DFT results

With r2SCAN, we obtain for Pd12InSb3 (space group P4/mmm) a mean atomic volume of 16.2 Å^3/atom.

With r2SCAN, we obtain for Zr$_{2}$NbGe (space group P4/mmm) a mean atomic volume of 19.4 Å^3/atom.

Calculations on Ba$_{3}$ScAs$_{3}$ (space group P2$_{1}$/c) with r2SCAN+rVV10 yield a mean atomic volume of 34.7 Å^3/atom.

Calculations on W$_{3}$Co$_{20}$B$_{6}$ (space group Fm$\bar{3}$m) with r2SCAN yield a mean atomic volume of 9.8 Å^3/atom.

With r2SCAN, we obtain for La2Y5 (space group C2/c) a mean atomic volume of 35.2 Å^3/atom.

With r2SCAN, we obtain for YZr$_{2}$B$_{6}$ (space group P6/mmm) a mean atomic volume of 10.8 Å^3/atom.

Calculations on Ba$_{3}$Sn$_{4}$Bi$_{4}$ (space group Immm) with r2SCAN+rVV10 yield a mean atomic volume of 36.3 Å^3/atom.

Calculations on lithium hexafluoroarsenate(V) (space group R$\bar{3}$) with r2SCAN yield a mean atomic volume of 11.5 Å^3/atom.

Calculations on Sc$_{8}$IrZn$_{2}$ (space group C2/m) with r2SCAN yield a mean atomic volume of 20.9 Å^3/atom.

Calculations on MgTi$_{2}$Si$_{4}$O$_{12}$ (space group P1) with r2SCAN+U yield a mean atomic volume of 11.3 Å^3/atom.

Calculations on clerite (MnSb$_{2}$S$_{4}$) with r2SCAN yield a mean atomic volume of 23.1 Å^3/atom. Experiment gives it a volume of 22.45 Å³/atom (diffraction).

With r2SCAN, we obtain for Tl$_{4}$CdF$_{6}$ (space group R$\bar{3}$c) a mean atomic volume of 19.5 Å^3/atom.

With r2SCAN+U, we obtain for CoFeP$_{4}$O$_{12}$ (space group C2/c) a mean atomic volume of 12.1 Å^3/atom.

With r2SCAN, we obtain for Ba$_{3}$CaTc$_{2}$O$_{9}$ (space group P$\bar{3}$m1) a mean atomic volume of 14.0 Å^3/atom.

With r2SCAN+rVV10, we obtain for Na$_{2}$CaMgBi$_{2}$ (space group Pmc2$_{1}$) a mean atomic volume of 29.0 Å^3/atom.

With r2SCAN+rVV10, we obtain for C$_{15}$H$_{21}$Br$_{3}$ (space group R3) a mean atomic volume of 10.2 Å^3/atom. In experiments on C15H21Br3 (R3), the volume is 10.84 Å³/atom (296 K, diffraction).

Calculations on BaIn4 (space group I4/mmm) with r2SCAN yield a mean atomic volume of 30.3 Å^3/atom.

Calculations on DyPt2In (space group P63/mmc) with r2SCAN yield a mean atomic volume of 20.1 Å^3/atom.

Calculations on silver tetracyanoborate (space group P$\bar{4}$3m) with r2SCAN yield a mean atomic volume of 18.9 Å^3/atom.

With r2SCAN+U, we obtain for BaNiAtO6 (space group C2) a mean atomic volume of 15.4 Å^3/atom.

With r2SCAN+rVV10, we obtain for C36H20F4N10O8 (space group P-1) a mean atomic volume of 10.4 Å^3/atom.

Calculations on MgCd2ZnO4 (space group Imma) with r2SCAN yield a mean atomic volume of 11.3 Å^3/atom.

Calculations on Nd2Zn6Ge3 (space group P-62m) with r2SCAN yield a mean atomic volume of 18.5 Å^3/atom. Measurements on Nd2Zn6Ge3 (P-62m) find a volume of 18.75 Å³/atom (diffraction).

Calculations on NiTeSe (space group Cm) with r2SCAN+rVV10 yield a mean atomic volume of 21.0 Å^3/atom.

With r2SCAN, we obtain for CaRh$_{6}$P$_{4}$ (space group P$\bar{6}$m2) a mean atomic volume of 14.1 Å^3/atom.

With r2SCAN+rVV10, we obtain for Ca$_{3}$Th$_{2}$HfAs$_{6}$ (space group C2/m) a mean atomic volume of 25.7 Å^3/atom.

With r2SCAN, we obtain for Ca$_{2}$PdF$_{6}$ (space group Cmce) a mean atomic volume of 13.5 Å^3/atom.

Calculations on C$_{4}$H$_{16}$I$_{4}$N$_{2}$O$_{2}$Sn (space group P2$_{1}$/c) with r2SCAN+rVV10 yield a mean atomic volume of 13.4 Å^3/atom. Measurements on it find a volume of 13.93 Å³/atom (296 K, diffraction).

With r2SCAN+U, we obtain for Rb2VF4 (space group I4/mmm) a mean atomic volume of 17.2 Å^3/atom.

With r2SCAN, we obtain for ZnUO4 (space group Cmmm) a mean atomic volume of 12.5 Å^3/atom.

With r2SCAN, we obtain for Cr2B (space group Fddd) a mean atomic volume of 9.4 Å^3/atom. Experiment gives Cr2B (I4/mcm) a volume of 9.67 Å³/atom (diffraction).

Calculations on ordered V$_{3}$Sn$_{0.25}$Ge$_{0.75}$ (space group Pmmm) with r2SCAN yield a mean atomic volume of 13.7 Å^3/atom.